DFT results

## Mg2GeSiN4 (Pc)
PBE0 results
calculated band gap: 5.83 eV

## 2H-germanium
Tersoff (force field) results
volume: 22.6 Å³ per atom
observed: Ge (Fd-3m): volume 22.64 Å³/atom (298 K, diffraction)

## SnZrPb₂O₆ (Amm2), ε_biax = -1% in the (100) plane
DFT-LDA results
remark: doubtful
hole mass (harmonic mean over directions): 0.645 m_e

## Cu2InAlO4 (P-3m1)
RPBE results
formation energy: -1.35 eV per atom

## eitelite MgNa₂C₂O₆
DFT-LDA results
volume: 10.0 Å³ per atom
observed: volume 10.54 Å³/atom (diffraction)

## GaCuAsCl (R3m)
PBE+D3(BJ) results
formation energy: -0.10 eV per atom

## fluorite-type SiO2 (Fm-3m)
DFT-LDA results
calculated band gap: 1.80 eV
observed: SiO2 (phase not stated): band gap 9.0 eV (300 K)

## Sn₅Ge₄Pb (R3m)
GFN1-xTB (tight binding) results
remark: without LO-TO splitting
highest zone-center phonon frequency: 238 cm⁻¹

## ZrSi (zirconium monosilicide) (Cmmm)
optB88-vdW results
density of states within about 0.2 eV of the Fermi level: 0.449 states/eV per atom
mean Fermi velocity: 4.448 10⁵ m/s

## Li2InGa2As (P3m1)
PET-OMAD-S (machine-learned potential) results
shear modulus (Hill average): 15.86 GPa
Young's modulus (Hill average): 42.75 GPa
elastic constant C11: 72.98 GPa
elastic constant C12: 49.40 GPa
elastic constant C13: 27.90 GPa
elastic constant C33: 69.56 GPa

## SnCuNi₂ (F4̄3m)
DFT (PBEsol) results
volume: 12.9 Å³ per atom
observed: SnCuNi2 (Fm-3m): volume 13.05 Å³/atom (diffraction)

## TaSbO₅ (P1), ordered, space group P1, 67% unlike pairs
DFT (PBEsol) results
density: 6.600 g/cm³
mean distance to the nearest neighbour: 1.927 Å
lattice constant a: 5.446 Å
lattice constant b: 6.772 Å
lattice constant c: 8.579 Å

## SrCaTi2O6 (Imm2)
DFT (PBEsol) results
lattice constant a: 5.457 Å
lattice constant b: 7.671 Å
lattice constant c: 5.482 Å
density: 4.623 g/cm³
mean distance to the nearest neighbour: 2.025 Å

## Ti₃VSi₈ (Pmm2)
DFT (PBE) results
density of states within about 0.4 eV of the Fermi level: 0.375 states/eV per atom

## Hf₂N₂O (I4/mmm)
DFT (PBEsol) results
remark: doubtful
mean electron effective mass: 0.31 electron masses

## Al₃Ti₂C₄ (P6₃/mmc)
r2SCAN+SOC results
remark: doubtful: it includes the strain energy of another functional's geometry
formation energy: -0.57 eV per atom